Computed values

Compound & Symmetry & Case & Method & Remark & Result & experiment \\
\hline
LiIr & P-6m2 & +6.75% shear, axes [0001] and [11-20] & LDA (VWN) & doubtful & mean magnitude of the group velocity on the Fermi surface 5.065 10⁵ m/s & - \\
chromium dioxide (CrO2) & Pbcn & - & DFT-PBEsol & - & magnetic moment per atom 0.67 μB per atom & CrO2 (P42/mnm): saturation moment per atom 0.677 μB (extrapolated to 0 K) \\
Ti6CN5 & P2/m & +1.5% [010] uniaxial strain & GFN1-xTB (tight binding) & - & E_strain 2.063 meV/atom; uniaxial stress σ (positive in tension) 4.017 GPa & - \\
CaSe2 & I4/mmm & - & PBEsol+D3 & - & volume 24.1 Å³/atom & - \\
wurtzite cadmium(II) sulfide & P63mc & +2% equibiaxial strain in (10-10), other strain components zero & DFT-PBEsol & - & mean nearest-neighbor separation 2.554 Å; min. S–1NN distance 2.554 Å; longest S bond length in the first coordination shell 2.568 Å & - \\
ordered InP0.5As0.5 & R3m & (0001) in-plane biaxial strain of -1.2% & PET-OMAD-S (machine-learned potential) & - & E_strain 2.929 meV/atom; direction-averaged in-plane stress σ_ip (positive for tension) -1.507 GPa & - \\
ordered Sn0.5Si0.5O2 & Cmmm & - & PW91 & without LO-TO splitting & top zone-centre optical mode 805 cm^-1 & - \\
Mo2VN3 & Cmc21 & - & MACE-MPA-0 (machine-learned potential) & - & lowest optical-branch frequency at the BZ center (negative for an imaginary mode) 106.6 cm^-1 & - \\
antimony (Sb) & Im-3m & - & DFT-PBEsol & - & volume 25.9 Å³/atom & Sb (R-3m): volume 30.21 Å³/atom (299 K, diffraction) \\
ScInGaN3 & P3m1 & - & DFT-PBEsol & - & static dielectric constant κ 46.9 & - \\
NiHfO3 & R3c & - & DFT-r2SCAN & - & calculated band gap 2.74 eV & - \\
Ga2Al2PAs3 & Cm & - & GW (G0W0 from PBE) & - & calculated band gap 1.89 eV & - \\